1. rhombohedral NOY2 (R-3m, No. 166): SevenNet-0 (machine-learned potential) formation energy -2.34 eV per atom
2. TaNb3Ni12 (Immm): r2SCAN formation energy -0.30 eV per atom
3. monoclinic MgO6Sn4Zn (Pm, No. 6): PBEsol formation energy -1.43 eV per atom
4. orthorhombic CoFe3Mn (Cmmm, No. 65): PET-OMat-S (machine-learned potential) formation energy 0.01 eV per atom
5. TiCo3Al2 (P4/mmm): MACE-MPA-0 (machine-learned potential) formation energy -0.55 eV per atom
6. monoclinic Hf2Pt4S16TiZr (C2/m, No. 12): r²SCAN+D3(BJ) formation energy -1.07 eV per atom
7. trigonal AlAs2Ga (P-3m1, No. 164): LDA (remark: doubtful: it includes the strain energy of another functional's geometry) formation energy -0.13 eV per atom
8. AlSiS3 (P-31m): LDA formation energy -0.93 eV per atom
9. monoclinic AsBi6Sb2Sn3 (C2/m, No. 12): r2SCAN formation energy 0.11 eV per atom
10. BiTeSe4 (P2/m), sheet, 1 layer: optB86b-vdW (remark: doubtful: it includes the strain energy of another functional's geometry) formation energy 0.03 eV per atom
11. orthorhombic Mo2NbSi2V3 (Pmm2, No. 25): PBEsol formation energy -0.48 eV per atom
12. cubic V3W (Fm-3m, No. 225): HSE06 (remark: doubtful: it includes the strain energy of another functional's geometry) formation energy -0.04 eV per atom
13. triclinic Nb3S12V (P1, No. 1): vdW-DF2 (remark: doubtful: it includes the strain energy of another functional's geometry) formation energy -0.87 eV per atom
14. IrAu8 (I4/mmm): PET-MAD-S 1.6 (machine-learned potential) formation energy 0.15 eV per atom
15. tetragonal CoRuScZr (P4mm, No. 99): r2SCAN (remark: doubtful: it includes the strain energy of another functional's geometry) formation energy -0.53 eV per atom
16. tetragonal Pb5Se2Te3 (I4/mmm, No. 139): HSE06 formation energy -0.51 eV per atom
17. monoclinic H2Rb2Te (C2/c, No. 15): HSE06 formation energy -0.67 eV per atom
18. tetragonal Mg4Pt4Rh4Sc3Ti (P-42m, No. 111): PET-OMAD-S (machine-learned potential) formation energy -0.89 eV per atom
19. tetragonal CaGe2PtZn (I-4m2, No. 119): r²SCAN+SOC formation energy -0.60 eV per atom
20. triclinic Li4H16AsP3C4O12 (P1, No. 1): rVV10 (remark: doubtful: the cell isn't fully relaxed) formation energy -1.23 eV per atom
21. hexagonal Cu3Pt (P63/mmc, No. 194): BLYP (remark: doubtful: it includes the strain energy of another functional's geometry) formation energy -0.07 eV per atom [experiment: Cu3Pt (Pm-3m): formation enthalpy = -43.19 kJ/mol (powder, direct synthesis calorimetry)]
22. BaAu2GaGe (I-4m2): r2SCAN formation energy -0.55 eV per atom
23. monoclinic Se5Sn6 (C2/m, No. 12): MS0 (remark: doubtful: it includes the strain energy of another functional's geometry) formation energy -0.21 eV per atom
24. orthorhombic C5Ta3W2 (Immm, No. 71): MACE-MPA-0 (machine-learned potential) formation energy -0.31 eV per atom